First-principles data

| crystal | space group | case | method | remark | result | lab value |
|---|---|---|---|---|---|---|
| Ba$_2$ZrTiO$_6$ | #123 | under 4 GPa pressure | DFT (r2SCAN) | - | average electron effective mass 0.65 m0 | - |
| BaPbSn$_2$O$_6$ | #107 | in the BaPbTi$_2$O$_6$ lattice | DFT-PBEsol | without LO-TO splitting | highest Γ-point phonon frequency 903 cm-1 | - |
| Hf$_5$S$_8$Se$_2$ | #164 | - | PBE+D3(BJ) | - | harmonic mean of the directional hole effective masses 0.313 m0 | - |
| CoPd | #221 | in the CoFe lattice | r2SCAN+rVV10 | - | elastic modulus C$_{44}$ 194.4 GPa; maximum local spin moment 2.064 μ_B; Hill-averaged Poisson ratio 0.397 | unstrained CoPd (phase not stated): ordered moment 2 μB (for Co, neutron diffraction) |
| WMoSe$_4$ | #187 | - | r2SCANh | - | computed band-gap energy 1.34 eV | Mo0.5W0.5Se2 (monolayer, P63/mmc): optical gap 1.63 eV (monolayer, 12 K, photoluminescence) |
| TaRu$_3$ | #221 | - | DFT-PBE | - | atomic volume 14.8 Å³/atom | - |
| HfTiSi2 | Pmc21 | -1.5% biaxial strain in the (001) plane | DFT-PBE | - | a-axis length 3.663 Å; lattice parameter b 5.065 Å; cell length c 6.841 Å; ρ 7.392 g cm⁻³; mean nearest-neighbor separation 2.513 Å; distance from titanium to the closest atom in its first coordination shell 2.630 Å | - |
| IrSb$_3$ | #204 | uniaxially strained by -2.4% along [111] | DFT-PBEsol | - | strain energy 6.437 meV atom⁻¹; uniaxial stress σ (positive in tension) -3.392 GPa | - |
| Sc$_3$RhC$_4$ | #71 | - | MACE-MPA-0 (machine-learned potential) | - | atomic volume 11.7 Å³/atom | Sc3RhC4 (C2/m): volume 11.55 Å³/atom (diffraction) |
| Ba$_3$ZrSn$_2$O$_9$ | #47 | in the Pb$_3$ZrSn$_2$O$_9$ lattice | DFT-PBEsol | - | mean nearest-neighbor separation 2.215 Å; first-shell ⟨d⟩ at the Ba site 2.899 Å | - |
| Fe$_4$CoPtNi$_2$ | #123 | - | MACE-MPA-0 (machine-learned potential) | - | atomic volume 12.5 Å³/atom | - |
| CoAg | #166 | alternating spin-up and spin-down (0001) planes | WC | - | atomic volume 13.9 Å³/atom | - |
| Hf$_3$ZrO$_8$ | #115 | -1.6% isotropic strain within the (100) plane | mBJ | - | computed min. direct gap 5.487 eV | - |
| Al$_2$AsSb | #156 | - | WC | doubtful: the gap is so narrow that the bands may be inverted | harmonic mean of the directional hole effective masses 0.216 m0 | - |
| InNaO | #123 | +2.4% isotropic strain within the (001) plane | PBE+rVV10L | - | atomic volume 17.9 Å³/atom | - |
| Al$_3$V$_2$As$_3$ | #155 | - | PET-OMat-S (machine-learned potential) | - | elastic modulus C$_{44}$ 50.71 GPa; Hill-averaged Poisson ratio 0.338; aggregate compressional wave velocity V$_P$ 4.954 km s⁻¹; transverse elastic wave velocity in the polycrystal 2.450 km s⁻¹; Debye temperature (elastic) 325.7 K | - |